Calculated properties

formula; space group; case; functional; remark; result; lab value
Mn₅Co₆Ga intermetallic; No. 164; (0001)-oriented surface; r2SCAN meta-GGA; -; surface energy per unit area 2.38 J m-2; -
gold gallium iodide (AuGaI₄); No. 82; -; G0W0 from r²SCAN, before the exciton; -; calculated G₀W₀ quasiparticle gap (excitonic effects neglected) 3.19 eV; -
Fe₄KO₁₂Si₃; No. 1; -; r²SCAN+U; -; magnetic moment 0.05 μ_B/atom; -
calcium nitride bromide(101̄4) surface; No. 166; -; r²SCAN+rVV10; -; surface energy per unit area 0.63 J m-2; -
titanium germanide (Ti₃Ge); No. 82; -; r2SCAN meta-GGA; the magnetic order is undecided; "maximum atomic magnetic moment μ_max 0.39 Bohr magnetons; magnetisation μ0M 0.00 T; Fermi-level spin polarization magnitude 0.00 %; ferromagnetic stabilization energy relative to the lowest competing magnetic order -3 meV per magnetic atom"; -
V4O7; P-1; -; HSE06 hybrid DFT; -; ΔHf -2.68 eV/atom; formation enthalpy = -2692 kJ/mol (powder, 298.15 K, combustion calorimetry)
Ti₅Ga₄ intermetallic; No. 193; (101̄0)-oriented surface; r2SCAN meta-GGA; -; surface energy per unit area 1.78 J m-2; -
half-Heusler RhSbTi; -; -; r²SCANh; -; average volume per atom 18.8 Å³/atom; -